LiNa3Br2Cl2 in Cmm2 by PET-OMat-S (machine-learned potential) => shear modulus (Hill average) 3.59 GPa, Young's modulus (Hill average) 10.03 GPa, highest zone-centre vibration of the computed cell 291.6 cm⁻¹, energy of mixing from Na3LiBr4 and Na3LiCl4 in the P-43m structure 2.778 meV/atom, Poisson's ratio (Hill average) 0.399, longitudinal speed of sound in a polycrystal 3.189 km/s
NbTiSn2Ba4O12 in I4/mmm by SevenNet-l3i5 (machine-learned potential) => shear modulus (Hill average) 84.20 GPa, Young's modulus (Hill average) 207.5 GPa, highest zone-centre vibration of the computed cell 634.7 cm⁻¹, energy of mixing from Ba2SnTiO6 and Ba2SnNbO6 in the P4/mmm structure -14.90 meV/atom
CdGeZn2Sn2O8 in C2/m by SevenNet-0 (machine-learned potential) => shear modulus (Hill average) 39.24 GPa, Young's modulus (Hill average) 106.0 GPa, highest zone-centre vibration of the computed cell 556.0 cm⁻¹
copper by EAM (force field) => shear modulus (Hill average) 47.95 GPa, Young's modulus (Hill average) 128.9 GPa, elastic constant C11 170.0 GPa, elastic constant C12 121.8 GPa, elastic constant C44 75.78 GPa, Poisson's ratio (Hill average) 0.344 [observed: shear modulus 45 GPa (fcc), Young's modulus 120 GPa (hard drawn), C11 168 GPa (fcc, single crystal, 298 K), C12 123 GPa (fcc, single crystal, 298 K), C44 75.7 GPa (fcc), Poisson's ratio 0.35 (fcc)]
AlScSb2 in R3m by PET-OMAD-S (machine-learned potential) => shear modulus (Hill average) 7.45 GPa, Young's modulus (Hill average) 21.22 GPa, elastic constant C11 61.52 GPa, elastic constant C12 31.48 GPa, elastic constant C13 38.28 GPa, elastic constant C33 89.45 GPa
V2TiH4 in I41/a by PET-MAD-S 1.6 (machine-learned potential) => shear modulus (Hill average) 47.61 GPa, Young's modulus (Hill average) 128.7 GPa, elastic constant C11 253.2 GPa, elastic constant C12 111.0 GPa, elastic constant C13 93.55 GPa, elastic constant C33 207.9 GPa
ZrHfNi4Si4 in Cmmm by MACE-MPA-0 (machine-learned potential) => shear modulus (Hill average) 79.47 GPa, Young's modulus (Hill average) 204.5 GPa, highest zone-centre vibration of the computed cell 466.3 cm⁻¹, Poisson's ratio (Hill average) 0.287, longitudinal speed of sound in a polycrystal 5.961 km/s, transverse speed of sound in a polycrystal 3.260 km/s
Pb4Se3S in Pm-3m by PET-OMAD-S (machine-learned potential) => shear modulus (Hill average) 22.60 GPa, Young's modulus (Hill average) 58.72 GPa, energy of mixing from PbS and PbSe in the Fm-3m structure 8.087 meV/atom, Poisson's ratio (Hill average) 0.299, longitudinal speed of sound in a polycrystal 3.101 km/s, transverse speed of sound in a polycrystal 1.660 km/s
HgCdSTe in P3m1 by LDA (remark: doubtful) => shear modulus (Hill average) 13.58 GPa, Young's modulus (Hill average) 37.59 GPa, elastic constant C11 71.21 GPa, elastic constant C12 47.30 GPa, elastic constant C13 38.99 GPa, elastic constant C33 92.32 GPa
Y3Au3Se4S2 in R3 by PET-OMat-S (machine-learned potential) => shear modulus (Hill average) 12.79 GPa, Young's modulus (Hill average) 34.52 GPa, highest zone-centre vibration of the computed cell 277.2 cm⁻¹, energy of mixing from AuYS2 and AuYSe2 in the P3m1 structure -32.55 meV/atom, Poisson's ratio (Hill average) 0.349, longitudinal speed of sound in a polycrystal 2.934 km/s
TiMg2GeO6 in R3 by rigid-ion Morse (force field) => shear modulus (Hill average) 84.61 GPa, Young's modulus (Hill average) 218.7 GPa, highest zone-centre vibration of the computed cell 830.9 cm⁻¹, energy of mixing from MgGeO3 and MgTiO3 in the R-3 structure 3.220 meV/atom, Poisson's ratio (Hill average) 0.292, longitudinal speed of sound in a polycrystal 8.191 km/s
SnGe2Si21 in Cmm2 by GFN1-xTB (tight binding) => shear modulus (Hill average) 31.99 GPa, Young's modulus (Hill average) 84.32 GPa, highest zone-centre vibration of the computed cell 467.6 cm⁻¹, energy of mixing from GeSi7 and SnSi7 in the Cmm2 structure -13.48 meV/atom, Poisson's ratio (Hill average) 0.318, Vickers hardness (empirical estimate) 4.831 GPa
PdPtCo2 in Pmmm by EAM (force field) => shear modulus (Hill average) 66.18 GPa, Young's modulus (Hill average) 180.6 GPa, Poisson's ratio (Hill average) 0.365, longitudinal speed of sound in a polycrystal 4.809 km/s, transverse speed of sound in a polycrystal 2.220 km/s, elastic Debye temperature 316.9 K
NaCl-type baria by MACE-MPA-0 (machine-learned potential) => shear modulus (Hill average) 34.24 GPa, Young's modulus (Hill average) 87.15 GPa, elastic constant C11 113.8 GPa, elastic constant C12 38.85 GPa, elastic constant C44 32.24 GPa, Poisson's ratio (Hill average) 0.273 [observed: shear modulus 36.7 GPa (rock salt, 280 K, adiabatic, Hill average of single-crystal constants, ultrasonic pulse), C11 126.1 GPa (experimental value quoted from Madelung's handbook), C12 50 GPa, C44 35.5 GPa (single crystal, 293 K, ultrasonic), Poisson's ratio 0.297 (isotropic average of measured elastic constants)]
In4AsPO10 in P1 by MACE-MPA-0 (machine-learned potential) => shear modulus (Hill average) 42.44 GPa, Young's modulus (Hill average) 109.1 GPa, highest zone-centre vibration of the computed cell 975.9 cm⁻¹, energy of mixing from In2PO5 and In2AsO5 in the P-1 structure 1.407 meV/atom, Poisson's ratio (Hill average) 0.285, longitudinal speed of sound in a polycrystal 5.043 km/s
Fe2CoNi in P4/mmm by MEAM (force field) => shear modulus (Hill average) 70.79 GPa, Young's modulus (Hill average) 190.1 GPa, elastic constant C11 334.3 GPa, elastic constant C12 74.56 GPa, elastic constant C13 180.0 GPa, elastic constant C33 293.0 GPa
AlGa5P2NAs3 in Pm by PET-MAD-S 1.6 (machine-learned potential) => shear modulus (Hill average) 46.07 GPa, Young's modulus (Hill average) 115.7 GPa, highest zone-centre vibration of the computed cell 527.7 cm⁻¹, energy of mixing from Ga5AlP3As3 and Ga5AlN3As3 in the Pm structure 48.45 meV/atom, Poisson's ratio (Hill average) 0.255, Vickers hardness (empirical estimate) 6.957 GPa
NiPtCo in I4mm by EAM (force field) => shear modulus (Hill average) 56.43 GPa, Young's modulus (Hill average) 154.2 GPa, elastic constant C11 291.0 GPa, elastic constant C12 138.9 GPa, elastic constant C13 175.2 GPa, elastic constant C33 197.9 GPa
Ga2AlN2P in Cm by MACE-MPA-0 (machine-learned potential) => shear modulus (Hill average) 57.14 GPa, Young's modulus (Hill average) 145.3 GPa, Poisson's ratio (Hill average) 0.271, Vickers hardness (empirical estimate) 8.629 GPa
ZnCd4MgSe3S3 in Pm by MACE-MPA-0 (machine-learned potential) => shear modulus (Hill average) 15.86 GPa, Young's modulus (Hill average) 42.77 GPa, highest zone-centre vibration of the computed cell 311.5 cm⁻¹, energy of mixing from MgCd4ZnSe6 and MgCd4ZnS6 in the Pm structure 6.501 meV/atom, Poisson's ratio (Hill average) 0.349, longitudinal speed of sound in a polycrystal 3.873 km/s
Hg8Se3STe4 in P3m1 by Stillinger-Weber (force field) => shear modulus (Hill average) 16.16 GPa, Young's modulus (Hill average) 43.54 GPa, elastic constant C11 69.24 GPa, elastic constant C12 37.72 GPa, elastic constant C13 34.61 GPa, elastic constant C33 75.04 GPa
BiCs2SbO4 in C2 by MACE-MPA-0+D3(BJ) (machine-learned potential) (remark: doubtful: it relaxed to a cell whose proportions differ from the given one's by over 8%) => shear modulus (Hill average) 12.83 GPa, Young's modulus (Hill average) 32.87 GPa
AuPtBa2As2 in P-6m2 by SevenNet-0 (machine-learned potential) => shear modulus (Hill average) 19.23 GPa, Young's modulus (Hill average) 51.86 GPa, elastic constant C11 99.79 GPa, elastic constant C12 62.33 GPa, elastic constant C13 36.18 GPa, elastic constant C33 67.06 GPa
Ti5C2N3 in C2/m by GFN1-xTB (tight binding) => shear modulus (Hill average) 119.7 GPa, Young's modulus (Hill average) 309.8 GPa, Poisson's ratio (Hill average) 0.294 [observed: Ti5C2N3 (alloy, Fm-3m): Young's modulus 459 GPa (298 K, sound velocity), Poisson's ratio 0.212 (298 K, sound velocity); TiC0.40N0.60 (rocksalt (B1), Fm-3m): shear modulus 200 GPa (ceramic, 300 K, surface Brillouin scattering)]